With PBEsol+DMFT, we obtain for Mo3Au5 (Cmmm) (at 6 GPa) a largest long-lived d-shell local moment in the paramagnetic state of 0.544 Bohr magnetons, a maximum equal-time d-shell moment of 1.915 Bohr magnetons and a quasiparticle mass enhancement of 1.276.
With v2-sregTM, we obtain for tetragonal Nb₂TiMo (P4/mmm) (+1% uniaxial deformation along [001], cell otherwise fixed) an electronic DOS in a window of about ±0.2 eV centered on the Fermi energy of 1.336 states/eV per atom and a Fermi velocity averaged over the Fermi surface of 3.799 10⁵ m/s.
With rev-vdW-DF2, we obtain for monoclinic Pb₂ZnO₂Cl₂ (C2/m) (biaxially strained by -1.5% in the (001) plane) a V/N of 20 Å³/atom.
Calculations on rhombohedral CoCu (R3̄m) (at 10 GPa) with WC yield a net magnetic moment μ of 0.8 Bohr magnetons per atom.
Calculations on cubic Cr₁₃Sn₃ (Pm3̄m) with PBEsol (remark: doubtful) yield a formation energy from the elements of 0.2 eV per atom.
With rev-vdW-DF2, we obtain for triclinic V₂O₅ (P1̄) a V/N of 13 Å³/atom. As measured, V2O5 (Pmmn) has a volume of 12.80 Å³/atom (292 K, diffraction).
Calculations on orthorhombic V₂NiAl₂B₂ (Cmmm) (biaxially strained by -1% in the (001) plane) with MACE-MPA-0 (machine-learned potential) yield a strain energy per atom of 2.270 meV/atom and a mean in-plane stress (negative in compression) of -3.392 GPa.
Calculations on monoclinic ordered PbS₀.₄Se₀.₄Te₀.₂ (C2/m) (uniaxially strained by -0.75% along [010]) with PBEsol yield a strain energy per atom of 0.702 meV/atom and a σ_uniaxial (tensile > 0) of -1.033 GPa.
With r2SCAN, we obtain for tetragonal MgTaRuCu (P4/nmm) a calculated band gap of 0.0 eV.
Calculations on trigonal SbTeBr (P3m1) with r2SCAN yield an optical absorption threshold at 10 per micron of 1.846 eV, a reflectivity at 589 nm of 40.45 %, a n(589 nm) of 4.329, an optical extinction coefficient at a wavelength of 589 nm of 0.822, a n(193 nm) of 0.761 and an optical extinction coefficient at a wavelength of 193 nm of 1.695.
With PBEsol, we obtain for AgCNS (C2/c) (+3% uniaxial strain along [100]) a harmonic mean of the directional hole effective masses of 1.099 m0, a strain energy per atom of 0.045 meV/atom and a σ_uniaxial (tensile > 0) of 0.074 GPa.
Calculations on monoclinic SiIBr₂ (C2/m) with LDA yield a harmonic mean of the directional hole effective masses of 1.859 m0.
Calculations on CaFe2B2 (I4/mmm) (at 2 GPa) with PBEsol yield a calculated band gap of 0.0 eV.
Calculations on tetragonal NbPdNO (P4/nmm) (fixed NbNiNO cell) with LDA (VWN) yield an electronic DOS in a window of about ±0.2 eV centered on the Fermi energy of 0.384 states/eV per atom.
Calculations on monoclinic Ir₅Pt₃Ni₂ (Cm) (50% unlike-species pairs, Cm ordering) with PBEsol yield a calculated band gap of 0.0 eV.
With WC, we obtain for tetragonal IrPtAg₂Al₄ (P4mm) an electronic DOS in a window of about ±0.2 eV centered on the Fermi energy of 0.299 states/eV per atom.